Calculated properties

With DFT (PBEsol), we obtain for a (11-20) slab of InBP2 (space group R3m, #160) (t_film = 3.7 Å) a CBM depth below vacuum of 4.3 eV.
As measured, Se (P3121) has a = 4.366, c = 4.954 Å (diffraction). With PBE+D3(BJ), we obtain for Se (space group P3121, #152) a unit-cell edge length a of 4.063 Å and a lattice parameter c of 5.135 Å.
With HSE06 hybrid DFT, we obtain for the (100) surface of SiSn (space group Pmma) (8.3 Å film, hydrogen-capped) a theoretical E_gap of 1.7 eV.
Calculations on TiW (space group Pm-3m, #221) with DFT (PBEsol) yield a volume of 15 Å^3/atom.
Calculations on a (001) slab of LiMgN (space group Pnma, #62) (t_film = 10.0 Å) with DFT (PBEsol) yield an average nearest-neighbor distance of 2.012 Å, a slab thickness between the outermost nuclei of 9.310 Å and a shortest interatomic distance d_min of 1.802 Å.
With DFT (PBEsol), we obtain for a (10-10) slab of Zr2VN3 (space group P-3m1, #164) (t_film = 10.9 Å) (remark: doubtful) an average nearest-neighbor distance of 2.063 Å, a slab thickness between the outermost nuclei of 9.692 Å and a shortest interatomic distance d_min of 1.855 Å.
Calculations on a (100) slab of Rb2SiBrI5 (space group I4mm, #107) (t_film = 3.9 Å) with r2SCAN meta-GGA yield an IP of 5.8 eV.
With r2SCAN meta-GGA, we obtain for Pb2TeS (space group P4/mmm) a maximum zone-centre phonon frequency ω_max of the modelled cell of 101.5 cm-1.